Q: What does r2SCAN give for Na2ZnSiSe4 (I-4) (at 2 GPa)?
A: The volume is 23.9 Å³/atom.

Task: estimate the r²SCAN+rVV10 result for ZnCdMnNbO₆ (P1, #1) (magnetic moments reversed on every other (010) plane).
Answer: highest spin moment of any atom 3.378 Bohr magnetons

Q: What does r2SCAN give for Na2YScTe4 (P2/m)?
A: The volume is 30.4 Å³/atom.

Task: estimate the PET-OMat-S (machine-learned potential) result for Mo₂CoPtAl₈ (R3, #146) (-4.5% biaxial (101̄0) strain at constant perpendicular cell length).
Answer: total energy per atom referenced to zero strain 74.31 meV per atom and mean in-plane stress σ_∥ (positive = tensile) -19.60 GPa

Task: estimate the vdW-DF result for KRuO3 (P21/c) (remark: doubtful: the k-mesh, or the interpolation on it, may be too coarse).
Answer: net spin moment 0.05 μB/atom

Q: What does MACE-MPA-0 (machine-learned potential) give for CdZrO3 (R-3c)?
A: The second-order elastic constant C44 is 54.90 GPa, the Poisson's ratio from the Hill-averaged bulk and shear moduli is 0.338, the isotropic aggregate V_P is 6.167 km s⁻¹, the speed of sound (shear waves, polycrystal) is 3.054 km s⁻¹ and the θ_D from the mean sound velocity is 428.8 K.

Q: What does PBEsol give for TaMoCo₄Al₂ (P4/mmm, #123)?
A: The lattice parameter along the a axis is 4.130 angstrom, the unit cell dimension c is 5.874 angstrom, the density is 9.392 g/cm³, the mean NN distance is 2.528 angstrom, the min. Mo–1NN distance is 2.523 angstrom and the distance from molybdenum to the furthest atom in its first coordination sphere is 2.523 angstrom.

Q: What does PBEsol give for Ga₄SbAs₃ (Cmc2₁, #36)?
A: The ΔH_f is -0.23 eV per atom.

Q: What does LDA give for Cd₂ZnS₂Se (P3m1, #156) (under 6 GPa pressure)?
A: The electron band mass is 0.12 mₑ.

Task: estimate the r2SCAN result for Hf4B3C (Pm-3m).
Answer: average DOS within approximately ±0.2 eV of the Fermi level 0.448 states/eV per atom

Q: What does DD-PBE0 give for CaGeSe₂ (Fd3̄m, #227)?
A: The calculated lowest direct band-gap energy E_dir is 2.273 eV and the optical transition energy (median) is 4.387 eV.

Task: estimate the r2SCAN result for Cr₄NiGaC₂ (P6̄m2, #187) (+1.5% strain along [112̄0], no Poisson relaxation).
Answer: calculated band gap 0.00 eV

Task: estimate the r2SCAN result for Zr₄Rh₄SbAs₃ (P4̄3m, #215) (-0.75% uniaxial deformation along [001]).
Answer: volume 19.2 Å³/atom

Task: estimate the LDA result for SrRuTeO₆ (P312, #149) (-2.25% biaxial (0001) strain at constant perpendicular cell length).
Answer: net spin moment 0.22 μB/atom

Task: estimate the LAK result for SnPb5O8 (P-1) (remark: doubtful: it includes the strain energy of another functional's geometry).
Answer: ΔH_f -1.47 eV per atom

Task: estimate the MACE-MPA-0 (machine-learned potential) result for corundum-type Mg₄Nb₂O₉.
Answer: ΔH_f -2.85 eV per atom
In the lab, it shows a formation enthalpy of -4424 kJ/mol (powder, DSC heat of reaction of MgO with Nb2O5).

Q: What does SevenNet-0 (machine-learned potential) give for Ga2AlPAs2 (Imm2)?
A: The volume is 22.7 Å³/atom.

Task: estimate the r2SCAN result for Y₂AuMg (Fm3̄m, #225).
Answer: average DOS within approximately ±0.2 eV of the Fermi level 0.696 states/eV per atom, mean Fermi velocity ⟨v_F⟩ 4.150 10⁵ m/s, Voigt–Reuss–Hill shear modulus 28.83 GPa, Young's modulus (Voigt–Reuss–Hill average) 75.50 GPa, second-order elastic constant C11 91.98 GPa and second-order elastic constant C12 53.08 GPa

Task: estimate the r2SCAN result for Mn2CoNi (Cmmm).
Answer: net spin moment 2.31 μB/atom

Q: What does HSE06@PBE give for W₂Mo₂SSe₇ (P3m1, #156)?
A: The calculated lowest direct band-gap energy E_dir is 1.202 eV.

Q: What does HSE06 give for AgZnTe2 (Fdd2)?
A: The average DOS within approximately ±0.4 eV of the Fermi level is 0.492 states/eV per atom.

Task: estimate the PBEsol+DMFT result for Ba₄CuAgAu₂O₈ (I4/mmm, #139) (under 5 GPa pressure).
Answer: max. long-lived d moment (PM state) 0.047 Bohr magnetons, largest instantaneous d-shell magnetic moment 0.783 Bohr magnetons and quasiparticle mass enhancement 1/Z 1.011

Q: What does r2SCAN give for Nb₃Si₂ (P4/mbm, #127)?
A: The volume is 15.8 Å³/atom.

Q: What does SevenNet-0 (machine-learned potential) give for Ti₂V₃Mo (R3̄m, #166) (remark: doubtful: it relaxed to a cell whose proportions differ from the given one's by over 8%)?
A: The minimum optical phonon frequency ω_min at the Γ point (imaginary modes negative) is 90.52 cm⁻¹.

Q: What does HSE06 give for LiZrIrSn (F4̄3m, #216)?
A: The calculated band gap is 2.19 eV.

Q: What does PBEsol+D3(BJ) give for LiNaSO₄ (I4̄, #82)?
A: The volume is 13.2 Å³/atom.
As measured, LiNaSO4 (P31c) has a volume of 11.83 Å³/atom (296 K, diffraction).

Task: estimate the MACE-MPA-0 (machine-learned potential) result for IrAgCu₂Ga₄ (P3m1, #156) (remark: without LO-TO splitting).
Answer: highest phonon wavenumber at q = 0 (without LO–TO splitting) 201 cm⁻¹

Task: estimate the LDA result for C₇H₄Br₂O (P2₁/m, #11) (+3% biaxial (010) strain at constant perpendicular cell length).
Answer: hole effective mass m_h* harmonically averaged over directions 1.671 mₑ

Q: What does HSE06 give for RbKH₂S₂O₆ (P1, #1) (+1.5% uniaxial deformation along [001])?
A: The volume is 15.1 Å³/atom.

Task: estimate the PBEsol result for Fe₂Ir₃ (C2/m, #12) (uud state).
Answer: average DOS within approximately ±0.4 eV of the Fermi level 1.141 states/eV per atom, spin polarization near the Fermi level -5.49 %, highest spin moment of any atom 2.389 Bohr magnetons and energy relative to the FM-initialized state -21.56 meV per Fe atom

Q: What does LAK give for InAlAs₂ (P3m1, #156)?
A: The volume is 26.6 Å³/atom.

Q: What does PBEsol+SOC give for PrNi₅ (P6/mmm, #191) (under biaxial strain of +2.4% in the (0001) plane) (remark: doubtful)?
A: The highest spin moment of any atom is 1.695 Bohr magnetons.